{"formula": "Ag2ZnSnTe4", "sg": "I-42m", "xc": "DFT (PBE)", "remark": "without LO-TO splitting", "highest optical phonon frequency at Γ [1/cm]": 201}
{"formula": "Li4AgBr5", "sg": "R-3m", "case": "on the lattice of Li4AgCl5", "xc": "r2SCAN meta-GGA", "calculated lowest direct band-gap energy E_dir [eV]": 4.083}
{"formula": "CSi5", "sg": "I-4m2", "xc": "DFT (PBEsol)", "softest optical mode frequency at q = 0 (negative if unstable) [1/cm]": 119.0}
{"formula": "PbSnBr4", "sg": "R-3m", "xc": "rev-vdW-DF2", "conduction-band effective mass [m0]": 0.42}
{"formula": "TiCrC2", "sg": "P4/mmm", "xc": "MACE-MPA-0 (machine-learned potential)", "remark": "not the ground state", "softest optical mode frequency at q = 0 (negative if unstable) [1/cm]": 192.1}
{"formula": "18R-zinc sulfide", "observed": "ZnS (sphalerite, F-43m): band gap 3.6 eV (at Γ)", "xc": "r2SCAN meta-GGA", "calculated lowest direct band-gap energy E_dir [eV]": 2.592}
{"formula": "Au7Zn", "sg": "P2/m", "case": "-1.5% uniaxial strain along [010]", "xc": "DFT-LDA", "density of electronic states g(E) within roughly 0.2 eV on either side of the Fermi level [states/eV per atom]": 0.283}
{"formula": "tungsten mononitride (WN)", "sg": "C2/m", "xc": "DFT (PBEsol)", "density of electronic states g(E) within roughly 0.2 eV on either side of the Fermi level [states/eV per atom]": 0.200, "⟨vF⟩ [10⁵ m/s]": 5.861, "energy relative to the P63mc phase [meV atom⁻¹]": 134.1}
{"formula": "fluorite-type AuGa2", "observed": "Debye temperature 192 K (calorimetric, specific heat at 1.4-4.2 K)", "xc": "DFT (PBE)", "c44 [GPa]": 17.39, "Poisson's ratio from the Hill-averaged bulk and shear moduli": 0.398, "polycrystalline P-wave velocity [km/s]": 2.957, "shear sound speed (polycrystalline) [km/s]": 1.217, "Debye temperature ΘD from the average sound velocity [K]": 150.1}
{"formula": "TiHf2NbO8", "sg": "Cmm2", "xc": "DFT (PBE)", "magnetic moment [μ_B/atom]": 0.1}
{"formula": "Ti2TaAl3", "sg": "P4/mmm", "xc": "SevenNet-l3i5 (machine-learned potential)", "volume [Å³/atom]": 17}
{"formula": "titanium orthosilicate (TiSiO4)", "sg": "P63mc", "xc": "DFT-LDA", "remark": "doubtful: it includes the strain energy of another functional's geometry", "formation energy [eV/atom]": -3.2}
{"formula": "cubic Heusler Mn3Ge", "sg": "Fm-3m", "xc": "DFT (PBE)", "remark": "doubtful", "volume [Å³/atom]": 12}
{"formula": "GaAl2B2N5", "sg": "R3m", "case": "R3m order with 12% unlike pairs", "xc": "DFT-LDA", "remark": "doubtful: it includes the strain energy of another functional's geometry", "formation energy [eV/atom]": -1.2}
{"formula": "HfTi3Nb2N6", "sg": "P3m1", "case": "at 6 GPa", "xc": "DFT (PBEsol)", "volumetric change [%]": -1.883}
{"formula": "Gd2Pt2Cd", "sg": "P4/mbm", "xc": "PBE+U", "lattice parameter a [Å]": 7.841, "cell length c [Å]": 3.746}
{"formula": "Si3Ge5", "sg": "P-43m", "xc": "GFN1-xTB (tight binding)", "estimated Vickers hardness (empirical correlation) [GPa]": 5.709, "polycrystalline P-wave velocity [km/s]": 5.601, "shear sound speed (polycrystalline) [km/s]": 3.088, "Debye temperature ΘD from the average sound velocity [K]": 358.1}
{"formula": "PtMn", "sg": "P4/mmm", "case": "+3% shear strain between [100] and [001]", "observed": "unstrained PtMn (tetragonal, P4/mmm): ordered moment 4.3 μB (for Mn, 290 K)", "xc": "DFT (PBE)", "density of electronic states g(E) within roughly 0.4 eV on either side of the Fermi level [states/eV per atom]": 0.547, "largest single-site spin moment (m_max) [μB]": 3.519, "E(ε) − E(0) [meV atom⁻¹]": 4.798, "shearing stress [GPa]": 3.499}
{"formula": "RbGeBrI2", "sg": "Cm", "case": "+3.6% uniaxial strain along [001]", "xc": "PET-OMat-S (machine-learned potential)", "E(ε) − E(0) [meV atom⁻¹]": 1.617, "tension-positive uniaxial stress [GPa]": 0.298}
{"formula": "BaSnS2", "sg": "P21/c", "xc": "DFT-LDA", "conduction-band effective mass [m0]": 0.35}
{"formula": "Sr3CoIrO6", "sg": "R-3c", "case": "+4.5% biaxial strain in the (0001) plane", "observed": "unstrained Sr3CoIrO6 (R-3c): a = 9.598, c = 11.138 Å (4 K, neutron powder diffraction)", "xc": "DFT (PBEsol)", "lattice parameter a [Å]": 9.980, "cell length c [Å]": 10.75, "D_calc [g cm⁻³]": 6.556, "average nearest-neighbor distance [Å]": 2.173, "minimum distance from O to its nearest neighbors [Å]": 2.034, "distance from oxygen to the furthest atom in its first coordination sphere [Å]": 2.158}
{"formula": "HfMoN2", "sg": "P-6", "case": "+1% uniaxial strain along [0001]", "xc": "DFT (PBE)", "density of electronic states g(E) within roughly 0.4 eV on either side of the Fermi level [states/eV per atom]": 0.200, "E(ε) − E(0) [meV atom⁻¹]": 1.794, "tension-positive uniaxial stress [GPa]": 4.871}
{"formula": "Zr3Si3N8", "sg": "R3", "case": "-1.2% biaxial strain in the (0001) plane", "xc": "PET-OMat-S (machine-learned potential)", "E(ε) − E(0) [meV atom⁻¹]": 2.823, "mean in-plane stress σ∥ (positive = tensile) [GPa]": -3.231}
{"formula": "In2TeO", "sg": "Ama2", "xc": "DFT-LDA", "remark": "doubtful: the gap is so narrow that the bands may be inverted", "hole effective mass (harmonic mean over directions) [m0]": 0.153}